Simulation summary

Crystal	Space group	Case	Theory	Remark	Result	lab value
HgGa2S2Se2	P1	neutral Hg vacancy, 35-atom cell	sX-LDA	-	computed largest Eg near the Fermi energy 1.770 eV; computed HOMO-LUMO energy gap ΔEHL 1.770 eV	-
NaLiReI6	P312	-	LDA	not the ground state; doubtful: it includes the strain energy of another functional's geometry	formation energy -0.80 eV/atom	-
MgCd2Se2Te	P3m1	(11-20) face, slab thickness = 6.6 Å	HSEsol	-	E_vac − E_CBM 3.60 eV	-
Y8SnSb3Te4	R-3m	-	MACE-MPA-0 (machine-learned potential)	-	elastic stiffness coefficient c44 46.82 GPa; Hill-averaged Poisson ratio 0.260	-
HfNb3O8	R-3m	nitrogen atom occupying an oxygen lattice site (N_O) (site 1 of 4), x_N = 12.5%	SCAN+rVV10	doubtful: the average over energy may be far from the value at the Fermi level itself, and can even change the other way	density of states within about 0.4 eV of the Fermi energy 0.736 states/eV per atom	-
4Hc-tantalum diselenide	-	hafnium atom occupying a tantalum lattice site (Hf_Ta) (site 1 of 2), on 1 of 16 sublattice sites	r2SCAN+D3(BJ)	doubtful: the cells may differ in a second way, such as a distortion that only some of them made, so their differences needn't come from the stated change	substitution energy E_sub -1.09 eV	-
W2S3Te	C2/m	two-dimensional (2D) nanosheet, 2 monolayers	r2SCAN-L	-	E_vac − E_CBM 3.34 eV	-
Ni5Zn2As	I4/mmm	(100) face, slab thickness = 9.0 Å	HSE06	doubtful: it includes the strain energy of another functional's geometry	surface energy γ 1.62 J m⁻²	-
WSSe	P-6m2	iodine atom occupying a sulfur lattice site (I_S), on 1 of 8 sublattice sites	rev-vdW-DF2	-	computed largest Eg near the Fermi energy 0.524 eV; computed HOMO-LUMO energy gap ΔEHL 0.000 eV	WSSe (P3m1): optical gap = 1.9 eV (film, 1 layer, 0 K, photoluminescence)
Ir3Se2Te4	C2/m	(110) surface, 3.9 Å film	LDA	-	density of states within about 0.2 eV of the Fermi energy 0.703 states/eV per atom	-
Mn2Ag2AsS6	C2/m	-	PBEsol	not the ground state	magnetic moment per atom 0.29 Bohr magnetons per atom	-
Ti3Nb13	Amm2	hafnium atom occupying a niobium lattice site (Hf_Nb) (site 2 of 7), x_Hf = 3.85%	optB86b-vdW	-	density of states within about 0.4 eV of the Fermi energy 1.496 states/eV per atom	-